Within HSE06@PBE, BN (space group F-43m) (uniaxial strain ε = -3% along [110]) is found to have a calculated direct band gap of 10.08 eV. When BN (hexagonal (h-BN), P63/mmc) is measured, the smallest direct gap is 6.45 eV (film, doped, 300 K, photocurrent excitation spectroscopy). the Ta-Nb-Mo compound TaNbMo2 (space group Fm-3m) (lattice fixed to that of TaWMo2) was studied in DFT (PBEsol), where its ρ(300 K) equals 3.8 μΩ cm. Within PBE+D3, rock salt CsCl (space group Fm-3m) is found to have an E_f of -2.18 eV per atom. In experiments on CsCl (Pm-3m), the formation enthalpy is -443.04 kJ/mol, or -2.2959 eV/atom (298 K). Within DFT (PBEsol), InI (space group Cmcm) (at 2 GPa) is found to have a transverse sound velocity vt of the polycrystalline aggregate of 1.525 km s⁻¹ and a θD^el of 159.7 K. Within DFT (PBEsol), KAs4O6I (space group P6/mmm) is found to have an electron effective mass of 0.37 m0. Within PET-OMAD-S (machine-learned potential), gamma-TiAl (under biaxial strain of +3% in the (001) plane, other dimensions fixed) (remark: without LO-TO splitting) is found to have a maximum zone-center phonon frequency (no LO-TO splitting) of 278 1/cm. NaTlSe2 (space group R-3m) was studied in r²SCAN+rVV10 (remark: doubtful), where its hole effective mass (harmonic mean over directions) equals 0.680 m0. macedonite (PbTiO3) (under biaxial strain of -2% in the (001) plane) was studied in vdW-DF2, where its calculated direct band gap equals 3.065 eV. the Ta-Mo compound TaMo3 (space group Pm-3m) was studied in TPSS, where its near-Fermi-level density of states (DOS, window half-width ≈ 0.2 eV) equals 1.539 states/eV per atom and its Fermi-surface average of vF equals 3.329 10⁵ m/s. Cu4Br3Cl (space group P-43m) was studied in r2SCAN meta-GGA, where its calculated VBM–CBM gap equals 0.97 eV. Within DFT (PBEsol), TaWSi (space group P3m1) is found to have a calculated VBM–CBM gap of 0.00 eV. the Sc-Au-Mg compound ScAu2Mg (space group Fm-3m) was studied in MS2, where its calculated VBM–CBM gap equals 0.00 eV.